First-principles data

Compound & Space group & Functional & Remark & Result & experiment \\
\hline
Zr$_2$TaSiC$_4$ & P3m1 & PBEsol & without LO-TO splitting & highest-frequency Γ mode without LO–TO splitting 753 cm^-1 & - \\
TiN & P-6m2 & PBEsol & - & average volume per atom 10 Å³ per atom & TiN (Fm-3m): volume = 9.49 Å³/atom (diffraction) \\